Computed values

RhNiP (P-62m, hexagonal) was studied in r2SCAN, where its calculated bandgap energy equals 0.00 eV.

Li2HfN2 (Pmma) was studied in HSE06, where its calculated bandgap energy equals 2.79 eV.

KYPdSn (F-43m) was studied in HSE06, where its calculated bandgap energy equals 0.73 eV.

CrPt2NaO6 (P6_3/mcm, hexagonal) was studied in r2SCAN+U, where its calculated bandgap energy equals 2.05 eV.

Tb2Ba3O5Cl2 (I4/mmm, tetragonal) was studied in HSE06 (remark: 4f levels left out), where its calculated bandgap energy equals 4.98 eV.

Cs2PdBr5 (P4/mmm) was studied in HSEsol, where its calculated bandgap energy equals 1.43 eV.

KCuZr(CN2)3 (P63) was studied in r2SCANh, where its calculated bandgap energy equals 2.48 eV.

Ti2HgN2Cl4 (P2_1/c, monoclinic) was studied in HSE06, where its calculated bandgap energy equals 1.59 eV.

Within r2SCAN, PdPbF6 (R-3, rhombohedral) is found to have a calculated bandgap energy of 2.04 eV.

Within HSE06, IrPSe (P2_13, cubic) is found to have a calculated bandgap energy of 2.19 eV.

WZnLuLiO6 (R3, rhombohedral) was studied in HSE06, where its calculated bandgap energy equals 4.75 eV.

Li3VO4 (lithium orthovanadate) (Pmn2_1, orthorhombic) was studied in an optimally tuned hybrid, where its calculated bandgap energy equals 6.95 eV. In the lab, it shows an optical gap of 3.87 eV (single crystal, UV-visible transmission edge).

Cs2CuSb (Cmcm) was studied in HSEsol, where its calculated bandgap energy equals 0.00 eV.

Within r2SCAN+D4, PI4Cl3 (Cm, monoclinic) is found to have a calculated bandgap energy of 1.60 eV.

Sn3Tl2Te10 (I422, tetragonal) was studied in HSE06, where its calculated bandgap energy equals 0.56 eV.

Within HSEsol, NbK3O2S2 (Fmm2, orthorhombic) is found to have a calculated bandgap energy of 4.19 eV.

Within HSE06, SrGa2S4 (strontium thiogallate) (I-4, tetragonal) is found to have a calculated bandgap energy of 3.85 eV. Experiment gives SrGa2S4 (orthorhombic layered, Fddd) a band gap of 3.93 eV (powder, UV-vis-NIR diffuse reflectance).

Within HSE06, PbTiO3 (lead titanate) (Fd-3m, cubic) is found to have a calculated bandgap energy of 0.00 eV.

Al3La2I12Cl3 (R3, rhombohedral) was studied in HSE06, where its calculated bandgap energy equals 3.80 eV.

Within HSE06, HgO (mercuric oxide) (P3_112, trigonal) is found to have a calculated bandgap energy of 2.67 eV. Experimentally, HgO (montroydite, Pnma) has a band gap of 1.9 eV.

MoBeZn2N4 (I-4, tetragonal) was studied in HSE06, where its calculated bandgap energy equals 2.98 eV.

Within HSE06, AgBSe2 (I-42d, tetragonal) is found to have a calculated bandgap energy of 2.62 eV.

Tl2Cu2MgO4 (I4/mmm) was studied in r2SCAN+rVV10, where its calculated bandgap energy equals 0.37 eV.

Within PBE, SnScS2Cl (Pnma, orthorhombic) is found to have a calculated bandgap energy of 1.05 eV.

TlLiCs2F6 (Fm-3m, cubic) was studied in HSE06, where its calculated bandgap energy equals 5.45 eV.

Ni2K3F8 (Cmmm, orthorhombic) was studied in r2SCAN+U, where its calculated bandgap energy equals 0.38 eV.

LiAuSe2 (C2/m) was studied in HSE06, where its calculated bandgap energy equals 0.00 eV.

CaSnO3 (calcium stannate) (R-3, rhombohedral) was studied in DD-r2SCANH with spin-orbit coupling, where its calculated bandgap energy equals 6.28 eV. Experimentally, it has a band gap of 4.4 eV (powder, optical absorption).

Within PBE, AuPt3Tb2Ge2 (P2_1, monoclinic) (spin-restricted) (remark: 4f levels left out) is found to have a calculated bandgap energy of 0.00 eV.

CrLa3N5 (I4/mcm, tetragonal) was studied in r2SCAN, where its calculated bandgap energy equals 0.70 eV.

Within DD-r2SCANH with spin-orbit coupling, SrAu2S2 (I41/amd) is found to have a calculated bandgap energy of 2.54 eV.

Within HSE06, Au2MgS2 (I-42d, tetragonal) is found to have a calculated bandgap energy of 2.30 eV.